How well do first-principles methods describe Sm3TiSb5 (P63/mcm)?

Volume. In the lab it is 25.49 Å³/atom (295 K, diffraction). Calculations give 25.06 Å³/atom with PBEsol, 26.25 Å³/atom with r2SCAN and 25.79 Å³/atom with r2SCAN+rVV10.